DFT results

We ran r²SCAN+rVV10 on matlockite-type lead bromide fluoride and found that its stiffness matrix element C33 is 48.7 GPa, its stiffness matrix element C44 is 23.1 GPa and its stiffness matrix element C66 is 32.7 GPa. When samarium scandium oxide (SmScO₃) in Pnma, #62 is calculated with r²SCAN0, the shear modulus of a randomly oriented polycrystal is 95.2 GPa, the E (polycrystalline average) is 244 GPa, the Poisson's ratio (polycrystalline average) is 0.282, the stiffness matrix element C11 is 331 GPa, the stiffness matrix element C12 is 127 GPa and the stiffness matrix element C13 is 137 GPa. When gaspéite (nickelous carbonate) is calculated with optB88-vdW, the unit-cell parameter a is 4.622 Å and the c is 14.655 Å. Experiment gives it a = 4.598, c = 14.723 Å (calcite type, 299 K, X-ray diffraction). When V5Ge3 in I4/mcm is calculated with LDA, the formation energy per atom is -0.44 eV atom⁻¹. Experiment gives it a formation enthalpy of -331.8 kJ/mol, or -0.4299 eV/atom (tetragonal, 298 K). We ran LAK on cubic perovskite barium zirconium oxide (on the r2SCAN structure) and found that its computed electronic band gap is 3.89 eV. When it is measured, the band gap is 5.3 eV (cubic perovskite). When barium nickel tantalate (Ba₃NiTa₂O₉) in P3̄m1, #164 is calculated with PBE+D3, the formation energy per atom is -2.79 eV atom⁻¹. When Zn₄Si₂O₇(OH)₂·H₂O in Imm2, #44 is calculated with MS2, the unit-cell parameter a is 8.407 Å, the length of lattice vector b is 10.735 Å and the c is 5.091 Å. When it is measured, a = 8.367, b = 10.73, c = 5.115 Å (diffraction, on the paper's own axes). We ran PBE+D3 on calcite-type iron(III) borate in R3̄c, #167 (remark: D3 may have made this false; the highest of several in any direction) and found that its νLO(Γ) is 1256 1/cm. When CsIO3 in R3m is calculated with optB86b-vdW, the computed minimum direct band gap is 2.82 eV. In experiments on it, the band gap is 4.2 eV (powder). We ran rVV10 on CdSiP2 in I-42d and found that its mean atomic volume is 21.9 Å3/atom. We ran optB88-vdW on CuNb3O8 in P21/c and found that its unit-cell parameter a is 7.552 Å, its length of lattice vector b is 5.085 Å, its c is 15.354 Å and its ∠(a, c) is 107.20 degrees. When it is measured, a = 7.536 Å (powder X-ray diffraction, on the paper's own axes). When rubidium calcium trifluoride (RbCaF₃) in Pm3̄m, #221 is calculated with r2SCAN, the formation energy per atom is -3.72 eV atom⁻¹. We ran MS2 on TmPt₃ in Pm3̄m, #221 and found that its mean atomic volume is 16.2 Å3/atom. Measurements on TmPt3 (Pm-3m) find a volume of 16.48 Å³/atom (diffraction). When Hg₃Se₂Br₂ in C2/m, #12 is calculated with HSEsol, the computed minimum direct band gap is 2.44 eV. In experiments on it, the band gap is 2.22 eV (direct). We ran HSE06+D3 on NaInSe₂ in R3̄m, #166 and found that its mean atomic volume is 22.6 Å3/atom. In experiments on NaInSe2 (R-3m), the volume is 23.79 Å³/atom (diffraction). When β-tripotassium hexafluoroaluminate is calculated with HSE06, the computed minimum direct band gap is 8.70 eV. When TiOCl in Pmmn is calculated with HSEsol, the spin moment per Ti atom is 0.66 μB. We ran revPBE on β-sodium disulphide in P6₃/mmc, #194 and found that its mean atomic volume is 24.0 Å3/atom. In the lab, Na2S2 (R-3m) shows a volume of 26.23 Å³/atom (diffraction). We ran revTPSS on BGSe (BaGa₄Se₇) in Pc, #7 and found that its formation energy per atom is -0.91 eV atom⁻¹. When copper iron disulfide (CuFeS₂) in I4̄2d, #122 is calculated with PBE0 (remark: in its own antiferromagnetic order), the total magnetic moment per atom is 0.00 μB/atom. When Pd₂MnSn in Fm3̄m, #225 is calculated with revPBE+D3, the spin moment per Mn atom is 3.89 μB. Experiment gives it an ordered moment of 4.2 μB (for Mn). We ran BLYP on RbCuZrS₃ in Cmcm, #63 and found that its formation energy per atom is -1.33 eV atom⁻¹. When L12 LuPt₃ is calculated with optB86b-vdW, the formation energy per atom is -1.06 eV atom⁻¹. We ran r²SCAN+D4 on Rb4Ge(P2Se6)2 in Pca21 and found that its unit-cell parameter a is 14.243 Å, its length of lattice vector b is 7.358 Å and its c is 24.406 Å. As measured, it has a = 14.188, b = 7.357, c = 24.291 Å (293 K, diffraction, on the paper's own axes).